Calculated properties

At the PBE+D3(BJ) level, In_Bi (site 6 of 8) in Bi8TeSe3 [P3m1, trigonal] (1 in 32) shows a D(E) averaged from about 0.4 eV below to about 0.4 eV above EF of 0.442 states/eV per atom. At the optB88-vdW level, Ge_Si^0 (4-fold site) in Si2CGe [P3m1, trigonal] (36-atom cell, from the pure elements) (remark: doubtful: it includes the strain energy of another functional's geometry) shows an E_f of 0.68 eV. According to PBE+D3, the (11-20) surface of Al2AsSb [P3m1, trigonal] (6.3 Å film) (remark: doubtful: it includes the strain energy of another functional's geometry) has a surface energy per unit area of 0.69 J/m^2. According to DFT (PBEsol), N_i^0 in YGaAl4N6 [Cm, monoclinic] (36-atom cell) has a calculated largest Eg near the Fermi energy of 1.024 eV and a calculated electronic gap between occupied and empty levels of 0.000 eV. According to DFT (PBE), CsCl-type CsI has a V/N of 50.9 Å3/atom. In the lab, it shows a volume of 47.62 Å³/atom (diffraction). According to r2SCAN+D3(BJ), O substituting for N in a sheet of BN (1 in 16) has a total spin moment per cell of 1 μ_B and a largest on-site spin moment of 0.040 μ_B. At the r2SCAN meta-GGA level, the (110) surface of SrAg2 [Imma, orthorhombic] (8.0 Å film) (remark: doubtful: it includes the strain energy of another functional's geometry) shows a surface energy per unit area of 0.81 J/m^2. At the DFT (PBE) level, the (11-20) surface of SiC [P63/mmc] (4.3 Å film) shows a WF of 5.63 eV. When SiC (hexagonal, P63mc) is measured, the work function is 4.4 eV (300 K). According to SevenNet-l3i5 (machine-learned potential), the (110) surface of LaSO [Cmce, orthorhombic] (8.0 Å film) has a surface energy per unit area of 0.80 J/m^2. At the PET-OMat-S (machine-learned potential) level, the (11-20) surface of InGaSe3 [R3c, rhombohedral] (13.6 Å film) shows a surface energy per unit area of -0.23 J/m^2. At the DFT (PBEsol) level, the (100) surface of C54 TiSi2 [Fddd, orthorhombic] (6.0 Å film) shows a mean nearest-neighbor separation of 2.471 angstrom, a z_max − z_min of the slab's atomic positions of 4.678 angstrom and a shortest interatomic distance of 2.436 angstrom. At the PBE+D3(BJ) level, Nb3WS4Se4 [Cm] shows a V/N of 19.6 Å3/atom. At the optB88-vdW level, a 2D sheet of CaSiTe3 [R3m, rhombohedral] (2 layers) shows an energy of cleavage of 0.38 J/m^2. According to DFT (PBEsol), the (110) surface of Au [Fm-3m, cubic] (8.7 Å film) has a D(E) averaged from about 0.2 eV below to about 0.2 eV above EF of 0.322 states/eV per atom. According to r2SCAN meta-GGA, the (110) surface of rock salt LiCl [Fm-3m, cubic] (3.6 Å film) has a conduction band minimum below the vacuum level of 1.35 eV. At the DFT (PBEsol) level, AlIn5P3As3 [Cm] (remark: doubtful: it includes the strain energy of another functional's geometry) shows a ΔH_mix relative to Al2PAs (Cm) and In2PAs (Cm) of 4.055 meV/atom. According to PBE+D3(BJ), a 2D sheet of Mo2S3Te [Cm, monoclinic] (2 layers) (remark: doubtful) has a valence band maximum below the vacuum level of 5.90 eV. According to DFT (PBEsol), the (001) surface of NaLiV2O6 [C2/c, monoclinic] (8.0 Å film) has a conduction band minimum below the vacuum level of 4.37 eV. According to DFT-LDA, Sr2SnRuO6 [I4/m] has a D(E) averaged from about 0.4 eV below to about 0.4 eV above EF of 0.399 states/eV per atom, a spin polarization P close to the Fermi level of -68.93 % and a largest on-site spin moment of 1.040 μ_B. According to PBE+D3(BJ), Al3InB2P2As4 [C2, monoclinic] has an orientationally averaged effective hole mass (harmonic average) of 0.264 m0. According to PET-OMat-S (machine-learned potential), Ge_C^0 in Ge2SiC [P3m1, trigonal] (36-atom cell, from the pure elements) has an E_f of -1.54 eV. According to PET-OMat-S (machine-learned potential), Cd_Al in InGa2AlO6 [R3, rhombohedral] (1 in 4) has an energy of substitution of 6.39 eV. At the DFT (PBE) level, MgZnO2 [R-3m, rhombohedral] shows a calculated lowest direct band-gap energy E_dir of 2.910 eV. Experimentally, MgZnO2 (alloy, P63mc) has a band gap of 4.5 eV (film). At the PBE0@PBE level, Cd_Zn (next to 4 S) in Zn2SSe [P-4m2, tetragonal] (1 in 16) shows a calculated largest Eg near the Fermi energy of 3.387 eV and a calculated electronic gap between occupied and empty levels of 3.387 eV. At the r2SCAN meta-GGA level, Al2PAs [R3m, rhombohedral] (remark: doubtful: it includes the strain energy of another functional's geometry) shows a ΔHf of -0.68 eV per atom. According to DFT (PBE), the (110) surface of face-centered cubic Rh (8.0 Å film) has a D(E) averaged from about 0.2 eV below to about 0.2 eV above EF of 1.626 states/eV per atom. At the PET-OMat-S (machine-learned potential) level, Mo3Ge2Si4 [C2/m, monoclinic] shows a bulk modulus K of 184 GPa. According to DFT (PBEsol), ferroelectric LiNbO3 has a Hill shear modulus of 66.39 GPa, an isotropic Young's modulus in the Voigt–Reuss–Hill (VRH) scheme of 167.3 GPa, an elastic tensor component C11 of 204.7 GPa, an elastic tensor component C12 of 60.25 GPa, an elastic tensor component C13 of 72.45 GPa and an elastic tensor component C33 of 231.3 GPa. When LiNbO3 (R3c) is measured, the shear modulus is 66.86 GPa (trigonal, single crystal, 298 K, Hill average of single-crystal constants, adiabatic, ultrasonic pulse), the Young's modulus is 170 GPa, the C11 is 203 GPa (single crystal, constant field), the C12 is 53 GPa (trigonal, single crystal, 298 K), the C13 is 75 GPa (single crystal, constant field) and the C33 is 245 GPa (trigonal, single crystal, 298 K). At the r2SCAN+rVV10 level, N_O in stishovite (SiO2) [P4_2/mnm, tetragonal] (1 in 16) shows a calculated largest Eg near the Fermi energy of 4.589 eV and a calculated electronic gap between occupied and empty levels of 1.626 eV. As measured, undoped SiO2 (P42/mnm) has an optical gap of 8.75 eV (single crystal, 290 K, optical absorption threshold). At the revPBE+D3 level, HgCd2SeTe2 [I-4m2, tetragonal] (remark: doubtful: so small a gap may close between the k-points) shows a calculated energy band gap of 0.04 eV. According to WC, a (100) film of NbMo (about 8 Å thick, with Ta for the outermost Mo) (remark: doubtful) has a D(E) averaged from about 0.2 eV below to about 0.2 eV above EF of 1.004 states/eV per atom. At the DFT-LDA level, Br substituting for Te in BiSbSe2Te [R3m] (1 in 7) shows a calculated largest Eg near the Fermi energy of 0.442 eV and a calculated electronic gap between occupied and empty levels of 0.000 eV. Measurements on undoped BiSbSe2Te (phase not stated) find a band gap of 0.3 eV (single crystal, approximate, bulk gap of topological insulator).